1. Si6C8N3F15 in P3, trigonal: PBEsol magnetic moment per atom 0.00 Bohr magnetons per atom
2. TaMoTe4 in Pmn21, orthorhombic: r²SCAN+rVV10 average volume per atom 26.0 A^3/atom
3. Na2H2S3O10F2 in P21212, orthorhombic: DD-r²SCANH DD-r²SCANH Eg(min. direct) − Eg(fundamental) 0.25 eV
4. RuTeSe in Pmn21, orthorhombic: r2SCAN magnetic moment per atom 0.00 Bohr magnetons per atom
5. KAsF6 in Fm-3m: PBE average volume per atom 22.1 A^3/atom; vs experiment: KAsF6 (R-3): volume = 14.17 Å³/atom (291 K, diffraction)
6. silver vanadium trioxide in C2, monoclinic: PBE ρ_calc 3.89 g/cm^3, E_compound − E_competing phases 38 meV per atom, crystal binding energy relative to isolated atoms 5.11 eV per atom; vs experiment: AgVO3 (orthorhombic): density = 5200 kg/m³
7. HfNiGa in P-62m, hexagonal: r2SCAN ρ_calc 11.20 g/cm^3, E_compound − E_competing phases -64 meV per atom, crystal binding energy relative to isolated atoms 5.29 eV per atom, density of states at the Fermi energy 0.25 per eV per atom
8. LiZnP in F-43m: r2SCAN ρ_calc 3.69 g/cm^3, E_compound − E_competing phases -132 meV per atom, crystal binding energy relative to isolated atoms 2.80 eV per atom
9. lithium bisulfide in I222, orthorhombic: r2SCAN average volume per atom 16.0 A^3/atom; vs experiment: LiHS (Ama2): volume = 15.90 Å³/atom (diffraction)
10. LaNiP in P63/mmc, hexagonal: r2SCAN calculated bandgap energy 0.00 eV
11. CaSnO3 in R-3: r²SCANh magnetic moment per atom 0.00 Bohr magnetons per atom
12. CsFeS2 in Immm: PBE E_f -0.90 eV per atom